Simulation summary

compound & symmetry & case & functional & remark & result & measured \\
\hline
CaPbLa2O6 & P21/c & - & DFT (r2SCAN) & the crystal is unstable & energy required to liberate one O$_{2}$ molecule 1.62 eV per molecule & - \\
GaAl$_{2}$CrO$_{6}$ & Cm & - & r2SCAN+U & - & average volume per atom 9.9 Å³ per atom & - \\
CdFeOCl$_{3}$ & P2/m & transition: Néel & r2SCAN+U fit to orders, Monte Carlo & - & T_N from exchange constants fitted to spin-configuration energies 349 K & - \\
LiO$_{3}$ & Fdd2 & - & DFT (r2SCAN) & - & average volume per atom 11.9 Å³ per atom & LiO3 (Imm2): volume 9.78 Å³/atom (diffraction) \\
Cs2HgMnCl6 & P4/mmm & - & DFT (r2SCAN) & - & mass per unit volume 4.31 g/cc; formation energy with respect to competing phases 14 meV atom⁻¹; cohesion energy 2.97 eV atom⁻¹ & - \\
KMnCl3 & I4/mcm & - & r2SCAN+U+rVV10 fit to orders, mean field & - & molecular-field Néel point (fit to ordered spin states) 137 K & - \\
Cu$_{3}$Mg$_{2}$O$_{6}$ & P1 & - & DFT (r2SCAN) & - & maximum magnetic moment on an individual atom 0.57 μB; μ_0M_s 0.00 T; energy of the lowest non-ferromagnetic order relative to the ferromagnetic state -11 meV per magnetic atom & - \\
Tl$_{3}$MnFeS$_{4}$ & Cmm2 & - & DFT (r2SCAN) & - & ΔE$_{f}$ -0.60 eV atom⁻¹ & - \\
ordered BaAs$_{0.5}$P$_{2.5}$ & P1 & - & r2SCAN+rVV10 & - & average volume per atom 24.8 Å³ per atom & - \\
BaRu2O6 & P-31m & - & r2SCAN linear response, mean field & - & Néel temperature in the mean-field approximation (linear response) 922 K & - \\
KCuF$_{4}$ & I4/mcm & - & HSE06+D3 & - & theoretical E$_{g}$ (direct) 4.26 eV; mass per unit volume 3.24 g/cc & - \\
EuNiGa$_{2}$ & Cmcm & - & DFT (r2SCAN) & - & average volume per atom 18.8 Å³ per atom & - \\
CrWO$_{3}$F$_{3}$ & P1 & - & r2SCAN+U & - & ΔE$_{f}$ -2.51 eV atom⁻¹ & - \\
Na$_{5}$TlSe$_{4}$ & C2 & - & DFT (r2SCAN) & - & average volume per atom 28.0 Å³ per atom & - \\
BeNbF$_{6}$ & C2/m & - & r2SCAN+rVV10 & - & mass per unit volume 3.47 g/cc; formation energy with respect to competing phases 56 meV atom⁻¹; cohesion energy 5.31 eV atom⁻¹ & - \\
CoFeO(PO$_{4}$) & C2/c & - & hybrid DFT (HSE06) & - & ΔE$_{f}$ -2.02 eV atom⁻¹ & - \\
PbFCl-type CaHCl & P4/nmm & - & hybrid DFT (HSE06) & - & net magnetization 0.00 μB/atom & - \\
CaNi$_{4}$P$_{2}$ & P4$_{2}$/mnm & - & DFT (r2SCAN) & - & net magnetization 0.00 μB/atom & - \\
KLiOs2O6 & C2/m & - & DFT (r2SCAN) & - & average volume per atom 14.0 Å³ per atom & - \\
Tl$_{2}$TeI$_{6}$ & P2$_{1}$/c & - & DFT-PBE & - & mass per unit volume 5.39 g/cc; formation energy with respect to competing phases -18 meV atom⁻¹; cohesion energy 1.98 eV atom⁻¹ & - \\
Ba2AgIO6 & R-3 & - & HSEsol & - & ΔE$_{f}$ -1.58 eV atom⁻¹ & - \\
CsFeUO$_{5}$ & P$\bar{3}$m1 & - & DFT-PBEsol & - & net magnetization 0.00 μB/atom & - \\
KNaGe2H6 & Cm & - & DFT (r2SCAN) & - & theoretical energy gap 2.91 eV & - \\
RbOH·4H$_{2}$O & Cmm2 & - & r2SCAN+rVV10 & - & ΔE$_{f}$ -1.15 eV atom⁻¹ & - \\